First-principles data

Calculations on C12Cl8N4O2 (C2/m) with HSE06+D3(BJ) yield a computed Eg^dir of 2.059 eV and a directionally averaged hole effective mass (harmonic mean) of 2.072 m0. Calculations on PbBi2HfO6 (R3) with r²SCANh yield a computed Eg^dir of 3.464 eV. Calculations on C5H5NO3S (P2_1/c) (at 4 GPa) with rVV10 yield a computed Eg^dir of 2.690 eV. With B3LYP, we obtain for MgZnHg2Te4 (I-42m) a computed Eg^dir of 1.178 eV. Calculations on C16H11IO (P1) with TM yield a computed Eg^dir of 2.164 eV. Calculations on CuNbO3 (P2_1/c) (+2% biaxial strain in the (001) plane, other dimensions held) with GW (G0W0 from r²SCAN) yield a computed Eg^dir of 1.438 eV and a median optical transition energy of 4.986 eV. In experiments on unstrained CuNbO3 (C2/m), the smallest direct gap is 2.09 eV (powder, diffuse reflectance). Calculations on Pb2SnHf3O9 (Cmmm) with HSE06 yield a computed Eg^dir of 3.175 eV and a median optical transition energy of 7.022 eV. Calculations on Rb2PbHfSe4 (P2/m) (on the lattice of K2PbHfSe4) with r2SCAN yield a computed Eg^dir of 0.912 eV.